As4Ga2MgSi (I-42m) | DD-RSH-CAM with spin-orbit coupling | calculated energy gap 1.69 eV
In2GeS (I-42d), temperature: 900, bands: hse06, carriers: holes, doping: 19 | perturbation theory (r2SCAN) | high-frequency dielectric constant ε_∞ used in the AMSET calculation 12.2
tantalum platinum phosphide (Ta4PtP) (P4/mcc), (221)-oriented surface | r²SCAN | work function 4.23 eV
La2BeO4 (Pnma), (011) surface | r²SCAN | specific surface energy 0.71 J m⁻²
Pb4Zr3TiO12 (Pm), gap: HSE06, wavelength: 589, thickness: 500 | r2SCAN with independent particles and HSE06's gap, at 589 nm | refractive index n at 589 nm (below the direct band gap) 2.40 | birefringence Δn at 589 nm for a photon energy below the direct gap 0.055
Cs3In10Sb7 (Cc) | r2SCAN+rVV10 | formation energy -0.36 eV/atom
hafnium tantalum tungsten carbide (HfTaW2C) (P4/mmm) | GGA-PBEsol | total magnetic moment per atom 0.00 Bohr magnetons per atom
intermetallic ThSc3Ru4 (R-3m) | r²SCAN | bulk modulus B_0 151 GPa
ordered Ga0.875Al0.125Sb0.5As0.5 (P-42m) | r2SCAN+rVV10 | total magnetic moment per atom 0.00 Bohr magnetons per atom
intermetallic Mg3IrPt2Bi3 (P3m1) | Meep, on r2SCAN+rVV10 | dense-line contrast of the mask 96.0 % | mask's best-focus shift between two pitches 6.2 nm
beryllium molybdenum oxide (Be4MoO7) (P63mc) | r²SCAN | total magnetic moment per atom 0.00 Bohr magnetons per atom
Ti3BeB4C (P-6m2) | r²SCAN | calculated density 4.49 g/cm³ | ΔE vs. competing phases 10 meV/atom | cohesive energy (E_coh) 6.54 eV/atom | total DOS at the Fermi energy 0.13 per eV per atom
N2NiO6 (Pa-3) | r2SCAN+U (remark: the magnetic order is undecided) | largest atomic magnetic moment 1.73 μ_B | saturation magnetisation μ_0M_s 0.23 T | FM stabilisation energy against the most favourable competing order 1 meV per magnetic atom
ordered PtSe0.25S0.75 (I-42m) | r²SCAN | formation energy -0.49 eV/atom
tin bismuth antimonide (SnBi2Sb2) (P-3m1), (01-11)-oriented surface | r²SCAN | specific surface energy 0.32 J m⁻²
BiSbO3 (R3c) | HSE | cell volume per atom 17.2 Å³ per atom
GaGe8As (Imm2), temperature: 300 | r²SCAN | lattice contribution to the c-axis thermal conductivity at 300 K from Boltzmann transport theory at the r2SCAN level 40.30 W/mK | lattice thermal conductivity enhancement on isotopic purification at 300 K (r2SCAN) 8.6 %
BeIrSbSe2 (Pca21) | HSE | calculated energy gap 2.13 eV
silver scandium vanadium telluride (AgScV2Te4) (P2/m) | Boltzmann equation in r2SCAN (remark: without scattering by spins) | κ_L anisotropy (max/min) at 300 K from the r²SCAN phonon BTE 1.48 | minimum over directions of the lattice thermal conductivity κ_l at 300 K from r2SCAN Boltzmann transport 0.76 W/mK | orientation-averaged phonon thermal conductivity at 300 K from r²SCAN Boltzmann transport calculations 0.94 W/mK
MnFe2TiO6 (Pna21) | r2SCAN+U | calculated Kane energy at the minimum direct band gap 0.01 eV | calculated optical absorption edge minus bandgap 0.05 eV | birefringence at 589 nm 0.357 | refractive index at 589 nm 2.90
L10 FeNi | OFR2 | cell volume per atom 10.9 Å³ per atom; vs observed: volume 11.49 Å³/atom (diffraction)
CdInPS (R3m) | HSE | calculated energy gap 1.53 eV
ordered Cu2Cd0.5Zn0.5O4 (P2/c) | r²SCAN | modulus of rigidity (G) 55 GPa | E 148 GPa
ThNb2WO10 (Cmm2), carriers: holes | HSE06 with spin-orbit coupling where it matters, at 300 K | m*_DOS,h (HSE06) 3.57 m_0
magnesium indium phosphide (Mg3InP3) (R3m) | HSE | cell volume per atom 23.0 Å³ per atom
chromium molybdenum fluoride (CrMoF6) (R-3), temperature: 300 | Boltzmann equation in r2SCAN+U+rVV10 | mean relative phonon linewidth at 300 K (BTE, r2SCAN+U) 1.63 % | off-diagonal share of the phonon thermal conductivity at 300 K in an r2SCAN+U BTE calculation 2.48 %
zirconium niobium beryllium boride (Zr2NbBeB5) (P3m1) | r²SCAN | r2SCAN electron-phonon resistivity at 300 K in the lowest-resistivity direction 10.49 micro-ohm cm
GeSe (Cmc21), wavelength: 2000 | HSE06 with independent particles, at 2000 nm | index of refraction at λ = 2000 nm (HSE06, if hν is below the direct bandgap) 4.59 | birefringence Δn at 2000 nm from the HSE06 band structure (for a photon energy below the direct gap) 0.882
Cl2NiO6 (P21), temperature: 300 | Boltzmann equation in the hybrid HSE06 (remark: without scattering by spins) | orientation-averaged phonon thermal conductivity at 300 K calculated with the HSE06 hybrid functional 0.84 W/mK | min. principal κ_L (300 K, BTE, HSE06) 0.46 W/mK | lattice thermal conductivity anisotropy ratio κ_max/κ_min at 300 K (BTE, HSE06) 2.43
Mg2ZnO3 (Immm), temperature: 300, grain: 20, mass of: Zn, mass: 24.3 | Boltzmann equation in r2SCAN, with Zn's mass set to 24.3 | direction-averaged κ_L (20 nm grains, 300 K, r²SCAN phonon BTE, one element's mass changed) 11.25 W/mK
MgBeSe2 (I-42d), (102) surface | r2SCAN+rVV10 | specific surface energy 0.62 J m⁻²
B6O12W (R-3) | r2SCAN, from the elastic constants | polycrystalline longitudinal sound velocity 4.80 km/s | transverse elastic wave velocity v_t of the polycrystalline material 2.71 km/s | Θ_D (elastic) 390 K